Calculated properties

Compound  Symmetry  Case  Functional  Result  experiment
ZrSi5C6  P31m, trigonal  -  PBE  elastic constant C13 93.53 GPa; elastic constant C33 380.5 GPa; elastic constant C44 119.7 GPa; Poisson's ratio (Hill average) 0.239; longitudinal speed of sound in a polycrystal 9.899 km/s; transverse speed of sound in a polycrystal 5.799 km/s  -
SnSi5C6  P3m1  -  GFN1-xTB (tight binding)  elastic constant C13 82.60 GPa; elastic constant C33 424.6 GPa; elastic constant C44 96.80 GPa  -
HfNbC2  P4/mmm, tetragonal  -  r2SCAN  elastic constant C13 126.3 GPa; elastic constant C33 586.3 GPa; elastic constant C44 189.8 GPa  -
HfTiN2  P4/mmm, tetragonal  on the lattice of HfZrN2  PBE  elastic constant C13 78.28 GPa; elastic constant C33 332.0 GPa; elastic constant C44 125.2 GPa; Poisson's ratio (Hill average) 0.193; longitudinal speed of sound in a polycrystal 6.141 km/s; transverse speed of sound in a polycrystal 3.788 km/s  -
CsRbAu2  P4/mmm  -  PBE  elastic constant C13 6.73 GPa; elastic constant C33 19.67 GPa; elastic constant C44 6.61 GPa  -
BeZn2SSe2  P3m1  -  PBEsol  elastic constant C13 43.03 GPa; elastic constant C33 147.5 GPa; elastic constant C44 30.55 GPa; Poisson's ratio (Hill average) 0.298; longitudinal speed of sound in a polycrystal 5.012 km/s; transverse speed of sound in a polycrystal 2.689 km/s  -
Pb2ZnF6  I4/mmm, tetragonal  -  LDA  elastic constant C13 73.14 GPa; elastic constant C33 97.02 GPa; elastic constant C44 21.65 GPa  -
NbTaSi2  P4/mmm, tetragonal  on the lattice of HfTaSi2  r2SCAN  elastic constant C13 41.21 GPa; elastic constant C33 313.5 GPa; elastic constant C44 39.98 GPa; Poisson's ratio (Hill average) 0.281; longitudinal speed of sound in a polycrystal 5.335 km/s; transverse speed of sound in a polycrystal 2.942 km/s  -
W3ReSe8  P-6m2, hexagonal  -  PBE+D3(BJ)  elastic constant C13 19.95 GPa; elastic constant C33 68.36 GPa; elastic constant C44 24.39 GPa; largest spin moment on one atom 0.285 μB; Poisson's ratio (Hill average) 0.194  -
CuO  P42/mmc  -  RPBE  elastic constant C13 104.1 GPa; elastic constant C33 306.9 GPa; elastic constant C44 9.62 GPa; Poisson's ratio (Hill average) 0.423; longitudinal speed of sound in a polycrystal 5.291 km/s; transverse speed of sound in a polycrystal 1.933 km/s  CuO (C2/c): Poisson's ratio 0.31 (polycrystal, measured elastic data extrapolated to full density)
InAlO3  R-3c  -  PBEsol  elastic constant C13 95.46 GPa; elastic constant C33 304.4 GPa; elastic constant C44 93.05 GPa; Poisson's ratio (Hill average) 0.328; longitudinal speed of sound in a polycrystal 6.867 km/s; transverse speed of sound in a polycrystal 3.474 km/s  -
Zn2AsH  P4/mmm, tetragonal  -  PBE  elastic constant C13 51.41 GPa; elastic constant C33 121.9 GPa; elastic constant C44 31.13 GPa; Poisson's ratio (Hill average) 0.349; longitudinal speed of sound in a polycrystal 4.396 km/s; transverse speed of sound in a polycrystal 2.119 km/s  -
Hf2AgCd  P4mm  -  PBEsol  elastic constant C13 103.7 GPa; elastic constant C33 140.9 GPa; elastic constant C44 83.28 GPa; Poisson's ratio (Hill average) 0.308; longitudinal speed of sound in a polycrystal 3.929 km/s; transverse speed of sound in a polycrystal 2.071 km/s  -
YBi2O4Cl  P4/mmm  -  PBE  elastic constant C13 24.54 GPa; elastic constant C33 78.88 GPa; elastic constant C44 15.89 GPa; Poisson's ratio (Hill average) 0.286; longitudinal speed of sound in a polycrystal 3.943 km/s; transverse speed of sound in a polycrystal 2.160 km/s  -
AlIn2GaO6  R3, rhombohedral  -  PBE  elastic constant C13 85.38 GPa; elastic constant C33 231.7 GPa; elastic constant C44 67.11 GPa; Poisson's ratio (Hill average) 0.291; longitudinal speed of sound in a polycrystal 6.482 km/s; transverse speed of sound in a polycrystal 3.516 km/s  -
InGa3AlP5  R3m, rhombohedral  -  PBEsol  elastic constant C13 41.55 GPa; elastic constant C33 164.2 GPa; elastic constant C44 40.02 GPa; Poisson's ratio (Hill average) 0.261; Vickers hardness (empirical estimate) 6.900 GPa; longitudinal speed of sound in a polycrystal 5.973 km/s  -
MoTiSi2  P-6m2, hexagonal  -  PBE  elastic constant C13 141.9 GPa; elastic constant C33 305.2 GPa; elastic constant C44 132.4 GPa; Poisson's ratio (Hill average) 0.287; longitudinal speed of sound in a polycrystal 6.917 km/s; transverse speed of sound in a polycrystal 3.782 km/s  -
Pb2TiSnO6  P4/mmm, tetragonal  -  PBEsol  elastic constant C13 112.3 GPa; elastic constant C33 293.7 GPa; elastic constant C44 87.98 GPa  -
KAgTe  P4/nmm, tetragonal  -  PBE  elastic constant C13 16.33 GPa; elastic constant C33 33.80 GPa; elastic constant C44 9.37 GPa  -
hcp Au  -  -  PBEsol  elastic constant C13 138.5 GPa; elastic constant C33 234.5 GPa; elastic constant C44 24.86 GPa; Poisson's ratio (Hill average) 0.418; longitudinal speed of sound in a polycrystal 3.337 km/s; transverse speed of sound in a polycrystal 1.250 km/s  Au (Fm-3m): longitudinal speed of sound 3240 m/s, or 3.24 km/s (293 K, hard drawn); Au (fcc, Fm-3m): Poisson's ratio 0.44, transverse speed of sound 1190 m/s
ZnSiN2  P3m1, trigonal  -  revPBE  elastic constant C13 67.30 GPa; elastic constant C33 342.1 GPa; elastic constant C44 65.06 GPa; Poisson's ratio (Hill average) 0.269; longitudinal speed of sound in a polycrystal 7.628 km/s; transverse speed of sound in a polycrystal 4.290 km/s  -
In2AlPAs2  I-4m2  -  LDA  elastic constant C13 52.64 GPa; elastic constant C33 97.31 GPa; elastic constant C44 45.19 GPa; Poisson's ratio (Hill average) 0.283; Vickers hardness (empirical estimate) 5.210 GPa; longitudinal speed of sound in a polycrystal 4.835 km/s  -
GaB2N2P  P3m1, trigonal  -  PBEsol  elastic constant C13 83.65 GPa; elastic constant C33 530.1 GPa; elastic constant C44 131.0 GPa; Poisson's ratio (Hill average) 0.253; Vickers hardness (empirical estimate) 18.71 GPa; longitudinal speed of sound in a polycrystal 9.328 km/s  -
Be4SeTe3  P-4m2, tetragonal  -  PBEsol  elastic constant C13 43.25 GPa; elastic constant C33 104.5 GPa; elastic constant C44 52.93 GPa; Poisson's ratio (Hill average) 0.226; longitudinal speed of sound in a polycrystal 4.939 km/s; transverse speed of sound in a polycrystal 2.939 km/s  -